When cristobalite-type boron arsenate (I-4) is calculated with PET-OMAD-S (machine-learned potential), the K$_0$ is 54 GPa. Measurements on it find a bulk modulus of 49 GPa (powder, high-pressure X-ray diffraction).
We ran PBEsol on magnesium oxide (Fm-3m) and found that its K$_0$ is 161 GPa. As measured, MgO (Fm-3m) has a bulk modulus of 167 GPa (rock-salt, extrapolated to the athermal limit).
When Ge$_3$C (P-4m2) is calculated with GFN1-xTB (tight binding), the K$_0$ is 96 GPa.
We ran PBEsol on hcp thallium and found that its K$_0$ is 36 GPa. Measurements on it find a bulk modulus of 35.92 GPa (hcp).
We ran MACE-MPA-0 (machine-learned potential) on cubic antiperovskite K$_3$OI and found that its K$_0$ is 18 GPa.
When zinc-blende InSb (F-43m) is calculated with PET-OMAD-S (machine-learned potential), the K$_0$ is 49 GPa. Experimentally, it has a bulk modulus of 47.4 GPa (zincblende).
When InGaAlAs$_3$ (Imm2) is calculated with PET-OMAD-S (machine-learned potential), the K$_0$ is 61 GPa.
We ran PBEsol on wurtzite gallium nitride (-1.6% (11-20) biaxial strain) and found that its K$_0$ is 208 GPa. As measured, unstrained GaN (P63mc) has a bulk modulus of 204 GPa (300 K).
When fcc aluminum is calculated with PBE, the K$_0$ is 79 GPa. In the lab, Al (Fm-3m) shows a bulk modulus of 72 GPa (fcc, isothermal).
We ran PET-OMat-S (machine-learned potential) on In$_3$P$_2$As (I-4m2) and found that its K$_0$ is 54 GPa.
When Ga$_2$AlNP$_2$ (Imm2) is calculated with SevenNet-l3i5 (machine-learned potential), the K$_0$ is 87 GPa.
We ran PBEsol on TaWN (P4/nmm) and found that its K$_0$ is 345 GPa.